DFT results

compound & space group & system & theory & remark & result & expt. \\
\hline
La3LuCo2Sn5 & Cm & - & HSEsol & - & mean atomic volume 24.2 Å3/atom & - \\
NbW3S5Te3 & P3m1 & N substituting for S (site 3 of 5), 1 in 15 & rev-vdW-DF2 & doubtful: it includes the strain energy of another functional's geometry & substitution energy E$_{sub}$ 1.72 eV & - \\
Sn$_2$SrBa$_3$O$_8$ & Cm & - & DFT-LDA & doubtful: it includes the strain energy of another functional's geometry & ΔH$_f$ -2.87 eV atom⁻¹ & - \\
fergusonite NbGdO$_4$ & - & $\mathrm{C_{O}}$ (3-fold site), substituted fraction x = 1/16 & r2SCAN meta-GGA & - & total spin moment per cell 30 μB; largest atomic spin magnetic moment 6.784 μB & - \\
Pd$_2$YSi$_2$ & - & (100) film, around 8 angstroms thick, outermost palladium swapped out for nickel & r2SCAN meta-GGA & - & electron work function 4.17 eV & - \\
Nb$_2$TaC$_3$ & P4/nmm & - & DFT (PBEsol) & - & compression modulus 328 GPa & - \\
Mg$_4$P$_6$N$_{12}$S & I$\bar{4}$3m & $\mathrm{Ag_{Mg}}$, dopant: Ag, 25% & DFT-LDA & doubtful & total spin moment per cell 0.000 μB; largest atomic spin magnetic moment 0.000 μB & - \\
WNb$_2$HfN$_2$ & P4mm & neutral $\mathrm{V_{Hf}}$, 24-atom supercell, elemental reference states & PET-OMAD-S (machine-learned potential) & - & formation energy 3.87 eV & - \\
Al$_3$PtY$_3$Ge$_2$ & P$\bar{6}$2m & neutral $\mathrm{Pt_{i}}$, 27-atom supercell, elemental reference states & HSE06 hybrid DFT & doubtful: it includes the strain energy of another functional's geometry & formation energy 1.56 eV & - \\
hexagonal perovskite Nb$_4$Ba$_5$O$_{15}$ & - & - & r2SCAN meta-GGA & - & calculated largest gap near E$_F$ 3.211 eV; calculated ε(lowest unoccupied) − ε(highest occupied) 3.211 eV & band gap = 3.59 eV (powder, UV-vis diffuse reflectance) \\
GaNiRu$_2$Sc$_4$ & R$\bar{3}$m & neutral $\mathrm{Sc_{Ni}}$, 32 atoms/cell & DFT-LDA & - & DOS near E$_F$ (about ±0.4 eV) 0.681 states/eV per atom & - \\
ZnNiTi$_4$ & P4/mmm & - & DFT (PBEsol) & - & compression modulus 136 GPa & - \\
tetragonal InAgS$_2$ & - & $\mathrm{Al_{In}}$, substituted fraction x = 1/8 & DSH & - & calculated largest gap near E$_F$ 2.121 eV; calculated ε(lowest unoccupied) − ε(highest occupied) 2.121 eV & undoped InAgS2 (chalcopyrite, I-42d): band gap = 1.9 eV (direct, at unspecified low temperature, electroreflectance) \\
V$_2$SrO$_6$ & C2/m & (010) slab, thickness t = 5.4 Å & r2SCAN meta-GGA & - & E$_{surf}$ 0.61 J m⁻² & - \\
Co$_2$BaSi$_2$ & - & (101) film, approximately 11 Å thick, indexed in the ordered unit cell, with Ge on the outermost Si sites & r2SCAN meta-GGA & - & magnetic moment per atom 0.22 μB per atom & - \\
La3ScI4Br4 & Cm & - & r2SCAN+D3(BJ) & - & DOS near E$_F$ (about ±0.4 eV) 0.685 states/eV per atom; Voigt–Reuss–Hill shear modulus 8.20 GPa; Young's modulus E in the Hill approximation 20.88 GPa; formation energy referenced to the P21/m phases of ScIBr and LaIBr 8.335 meV/atom; VRH Poisson's ratio 0.273 & - \\